Crystal; Symmetry; System; Theory; Result; experimental value
orthorhombic Hf2Zr4Pt3Rh3; Pmmn; m/n superlattice, m = 2, n = 2; DFT-r2SCAN; "ρ_calc 12.13 g/cm^3; mean distance to the closest neighbouring atom 2.731 Å; lattice parameter along the a axis 3.447 Å; unit-cell parameter b 15.02 Å; cell parameter along the c axis 8.542 Å; average distance from Rh to its 11 nearest neighbors 2.929 Å"; -
delafossite CuGaO2; -; -; AM05; computed band gap Eg 0.99 eV; band gap = 2.55 eV (powder, optical absorption)